[HSEsol] niobium arsenide (NbAs) in R3m, No. 160: calculated energy gap = 0.00 eV [experimental value: NbAs (I41md): band gap = 0 eV (a metal, no gap)]